compound, space group, system, experiment, functional, remark, result
GeN8Si4Sn, Pm, -1% uniaxial strain along [100], -, mBJ, doubtful, directionally averaged hole effective mass (harmonic mean) 1.727 m_e
O6SSrZr, P312, -, -, TASK, doubtful, directionally averaged hole effective mass (harmonic mean) 3.511 m_e
C2I4O2Pt2, C2/c, at 6 GPa, -, r2SCAN+D3(BJ), -, directionally averaged hole effective mass (harmonic mean) 1.378 m_e
K2MnS2, Ibam, -1.5% uniaxial strain along [100], "unstrained K2MnS2 (orthorhombic K2MnS2 type, Ibam): ordered moment = 2.279 μB (single crystal, for Mn, 4 K, single-crystal neutron diffraction)", r2SCAN, -, directionally averaged hole effective mass (harmonic mean) 1.153 m_e; maximum site-projected spin moment 4.341 μB; energy relative to the unstrained structure 0.520 meV/atom; applied uniaxial stress (σ > 0 for tension) -0.375 GPa
C6H6O4, P21, at 1 GPa, -, rVV10, doubtful, directionally averaged hole effective mass (harmonic mean) 3.068 m_e
MgCd3Se3Te, Amm2, -, -, BLYP, -, directionally averaged hole effective mass (harmonic mean) 0.200 m_e
C4H4BI3N2, P-1, -, -, optPBE-vdW, doubtful, directionally averaged hole effective mass (harmonic mean) 1.658 m_e
cotunnite hafnium oxide, -, +1.5% biaxial strain in the (001) plane, -, r2SCAN, -, directionally averaged hole effective mass (harmonic mean) 1.163 m_e; energy relative to the unstrained structure 5.841 meV/atom; average of the two in-plane principal stresses (tension taken as positive) 6.453 GPa
cesium dichlorobromide, P63/mmc, +2% biaxial strain in the (0001) plane, -, PBEsol, doubtful, directionally averaged hole effective mass (harmonic mean) 2.106 m_e
cubic calcium metasilicate perovskite, Pm-3m, at 3 GPa, -, AM05, -, directionally averaged hole effective mass (harmonic mean) 0.866 m_e
Br2CsNa, P4/nmm, -0.75% biaxial strain in the (001) plane, -, mTASK, doubtful, directionally averaged hole effective mass (harmonic mean) 1.517 m_e
Si3GeC2, Cmc21, +1% uniaxial strain along [100], -, LDA, -, directionally averaged hole effective mass (harmonic mean) 0.642 m_e; energy relative to the unstrained structure 1.220 meV/atom; applied uniaxial stress (σ > 0 for tension) 3.017 GPa
BiK6Na6P3, Cm, -, -, EV93, -, directionally averaged hole effective mass (harmonic mean) 0.389 m_e
Cd4HgS4Te, Imm2, -, -, WC, doubtful, directionally averaged hole effective mass (harmonic mean) 0.160 m_e
F6HfInNa, P312, +3% biaxial strain in the (10-10) plane, -, GLLB-SC, doubtful, directionally averaged hole effective mass (harmonic mean) 2.741 m_e
C6H6In2Cl2Se4, P-1, at 1 GPa, -, rVV10, doubtful, directionally averaged hole effective mass (harmonic mean) 2.467 m_e
SiP2O6F2, P-3, -0.75% biaxial strain in the (0001) plane, -, LDA, doubtful, directionally averaged hole effective mass (harmonic mean) 2.721 m_e
BiCsSSe, R3m, -0.8% biaxial strain in the (0001) plane, -, LDA, doubtful, directionally averaged hole effective mass (harmonic mean) 0.578 m_e
Cl6HgMnNa2, R3, -, -, rMS-RPBEl, doubtful, directionally averaged hole effective mass (harmonic mean) 1.427 m_e
Bi4SSe3Te2, R3m, -, -, r2SCAN+D3(BJ), -, directionally averaged hole effective mass (harmonic mean) 0.464 m_e
C6H3Cl3, C2/c, -, -, PBEsol+D3(BJ), -, directionally averaged hole effective mass (harmonic mean) 2.181 m_e
C18H14O2S2, P-1, -, -, LDA, doubtful, directionally averaged hole effective mass (harmonic mean) 1.520 m_e
Cl8Hg2K2Pd, C2/m, -, -, SCAN+rVV10, doubtful, directionally averaged hole effective mass (harmonic mean) 5.336 m_e
Sc4Se5Te, C2, +1.2% uniaxial strain along [100], -, PBEsol, -, directionally averaged hole effective mass (harmonic mean) 0.309 m_e; energy relative to the unstrained structure 0.683 meV/atom; applied uniaxial stress (σ > 0 for tension) 0.778 GPa